CoRh2O4 (Fd-3m) by r²SCAN+U → maximum local magnetic moment 2.48 Bohr magnetons, volume magnetization μ0M 0.00 T, FM stabilisation energy against the most favourable competing order -6 meV per magnetic atom [experiment: ordered moment = 3.11 μB (cubic spinel, for Co, 4 K, neutron powder diffraction)]